Calculations on rock-salt TiN in Fm-3m (+2% biaxial strain in the (001) plane) with LDA yield a volume of 9.4 Å³/atom. When unstrained TiN (Fm-3m) is measured, the volume is 9.49 Å³/atom (diffraction).

With RPBE, we obtain for In2Ga2SeTe3 in Fmm2 (-3% (100) biaxial strain) a volume of 31.1 Å³/atom.

Calculations on PdAsSe in Immm (at p = 20 GPa) with rev-vdW-DF2 yield a volume of 16.3 Å³/atom. As measured, PdAsSe (P213) at ambient pressure has a volume of 18.87 Å³/atom (diffraction).

With r2SCAN+D3(BJ)-ATM, we obtain for ZnO in P42/mnm a volume of 12.3 Å³/atom. Experimentally, ZnO (P63mc) has a volume of 11.90 Å³/atom (293 K, diffraction).

With PBE, we obtain for wurtzite ZnS in P63mc a volume of 20.3 Å³/atom. Measurements on ZnS (P63mc) find a volume of 19.81 Å³/atom (diffraction).

Calculations on GdPt4P6 in C2/c with PBE+U yield a volume of 17.4 Å³/atom.

With PET-OMat-S (machine-learned potential), we obtain for Ba2ScTaO6 in P4/mmm a volume of 14.4 Å³/atom.

With r2SCAN, we obtain for ZrMo3C2N2 in P-3m1 (+2% (11-20) biaxial strain) a volume of 11.2 Å³/atom.

Calculations on Nb3Ni3SnGeSi2 in Pm with PET-OMat-S (machine-learned potential) yield a volume of 15.9 Å³/atom.

With LDA, we obtain for SnO2 in P213 a volume of 19.1 Å³/atom. Experiment gives SnO2 (P42/mnm) a volume of 11.92 Å³/atom (diffraction).

With PBE, we obtain for CuAu-ordered GaP0.5As0.5 (-0.8% (001) biaxial strain) a volume of 22.0 Å³/atom.

With PET-OMat-S+D3(BJ) (machine-learned potential), we obtain for MgCdSn2O6 in Cm a volume of 13.1 Å³/atom.